DFT results

Calculations on Au4CuIn2Sn (Pmm2) (at 8 GPa) with PBE+D3(BJ) yield a density of states within about 0.2 eV of the Fermi energy of 0.340 states/eV per atom.

Calculations on a 2D slab of SnPbSSe (biaxially strained in plane by -0.75%) with PET-MAD-S 1.6 (machine-learned potential) yield a strain energy of 0.803 meV per atom and a mean normal membrane stress (tension positive) of -0.370 N/m.

With LDA, we obtain for HfNb2TaC4 (R3m) a density of states within about 0.2 eV of the Fermi energy of 0.308 states/eV per atom.

Calculations on TaTiN2 (P-6) with MACE-MPA-0 (machine-learned potential) yield a cell volume per atom of 10.7 Å^3/atom.

Calculations on BiGaSe2Te (R3m) with PBE+D3(BJ) yield a volumetric mass density of 7.056 g/cm³, an average nearest-neighbor distance of 2.797 Å, a lattice parameter along the a axis of 4.044 Å, a cell length c of 28.14 Å and a ⟨d⟩ from the Bi site to its 6 NNs of 2.947 Å.

With PBE, we obtain for AgAs2 (Pnnm) a volumetric mass density of 6.194 g/cm³, an average nearest-neighbor distance of 2.543 Å, a lattice parameter along the a axis of 3.861 Å, a unit-cell edge length b of 7.905 Å, a cell length c of 4.527 Å and a ⟨d⟩ from the Ag site to its 6 NNs of 2.826 Å.

Calculations on ordered CdS0.5Se0.5 (Pmn21) with HSE06@PBE yield a calculated band gap E_g of 1.58 eV.

With PBEsol, we obtain for SnTiN2 (R-3m) (at 5 GPa) a density of states within about 0.2 eV of the Fermi energy of 0.173 states/eV per atom and an average band velocity magnitude at E_F of 2.806 10⁵ m/s.

With LDA, we obtain for purple plague (Al2Au) (Fm-3m) (remark: without LO-TO splitting) a highest optical phonon frequency at Γ of 270 1/cm.

With PBEsol, we obtain for CrWVO6 (P-421m) ((001) biaxial strain, ε = +1.2%) a magnetization M of 0.54 μ_B/atom.

Calculations on RhCuAl2 (P4/mmm) with PET-OMAD-S (machine-learned potential) yield a c44 of 103.9 GPa, a Poisson's ratio (Hill) of 0.317, a longitudinal sound velocity v_l (polycrystalline) of 5.823 km s⁻¹, a polycrystalline shear wave velocity of 3.016 km s⁻¹ and a Debye temperature derived from elastic moduli of 427.6 K.

Calculations on Ca2MnCoO6 (P4/mmm) with PBEsol yield a formation energy from the elements of -2.06 eV atom⁻¹.

Calculations on ordered Mo0.5W0.5O3 (P4mm) ((001) biaxial strain, ε = +0.75%) with PBEsol yield a strain energy of 1.958 meV per atom and an average of the two in-plane principal stresses (tension taken as positive) of 3.248 GPa.

With PET-OMat-S (machine-learned potential), we obtain for Al6As5Sb (Cm) a bulk modulus B of 65 GPa.

Calculations on LiNbO2 (P63/mmc) (+3% biaxial strain in the (0001) plane, other dimensions held) with r2SCAN yield a harmonic average of the effective mass of holes over crystal directions of 0.605 m_e, a strain energy of 28.46 meV per atom and an average of the two in-plane principal stresses (tension taken as positive) of 15.43 GPa.

Calculations on ordered Hf0.5Ti0.5Sb0.5P0.5 (P3m1) (P3m1 configuration, 25% heteroatomic pairs) with SevenNet-l3i5 (machine-learned potential) yield a cell volume per atom of 19.5 Å^3/atom.

Calculations on wurtzite zinc monoxide (P63mc) ((0001)-plane biaxial strain: +3%, cell clamped out of plane) with B3LYP yield a calculated minimum vertical band gap of 2.771 eV. Experiment gives unstrained ZnO (P63mc) a band gap of 3.37 eV (powder, 10 K, photoluminescence).

Calculations on ordered Zn0.5Hg0.5Se0.75Te0.25 (Pm) (-1.2% uniaxial strain parallel to [100]) with PET-OMAD-S (machine-learned potential) yield a cell volume per atom of 26.7 Å^3/atom.

Calculations on In4AlGaAs4Sb2 (P3m1) (-0.8% uniaxial strain along [1-100]) with PBEsol yield a cell volume per atom of 28.4 Å^3/atom.

With PBE, we obtain for tetragonal scheelite bismuth orthovanadate (C2/c symmetry prior to optimization) an energy relative to the I41/a phase of 0.000 meV per atom.

With WC, we obtain for Sc2InN3 (C2/m) (C2/m configuration, 39% heteroatomic pairs) (remark: doubtful: it includes the strain energy of another functional's geometry) a total energy minus that of the C2/m configuration in which 44% of pairs are unlike of -0.516 meV per atom.

With PBEsol, we obtain for Fe3AuNi8 (Pmmm) a volumetric mass density of 10.28 g/cm³, an average nearest-neighbor distance of 2.463 Å, a lattice parameter along the a axis of 3.535 Å, a unit-cell edge length b of 3.569 Å, a cell length c of 10.67 Å and a ⟨d⟩ from the Au site to its 12 NNs of 2.583 Å.

With PBEsol, we obtain for Ba3ZrTi2O9 (P4mm) (at 15 GPa) a m_e* of 0.58 m_e.

With PBEsol, we obtain for NaLaZr2O6 (P4/mmm) (remark: without LO-TO splitting) a highest optical phonon frequency at Γ of 762 1/cm.

Calculations on Hf2SnSiO8 (I-4m2) with PBEsol yield a m_e* of 0.54 m_e.

With PET-MAD-S 1.6 (machine-learned potential), we obtain for GaYN2 (Cm) a cell volume per atom of 14.0 Å^3/atom.

Calculations on HfNbC2 (P-6m2) (lattice fixed to that of TaNbC2) with PBEsol yield a calculated band gap E_g of 0.00 eV.

Calculations on AlSn (P-6m2) (-3% uniaxial strain parallel to [0001]) with WC yield a calculated band gap E_g of 0.00 eV.

With PBE, we obtain for HfZr2Zn (Fm-3m) a density of states within about 0.2 eV of the Fermi energy of 1.220 states/eV per atom and an average band velocity magnitude at E_F of 2.923 10⁵ m/s.

Calculations on Zr2TiVSi4 (Pmm2) with LAK yield a calculated band gap E_g of 0.00 eV.

With PBEsol, we obtain for MgScSe2I (P2/m) a calculated band gap E_g of 1.04 eV.

With LDA, we obtain for BiNbSe4 (P-6m2) a formation energy from the elements of -0.37 eV atom⁻¹.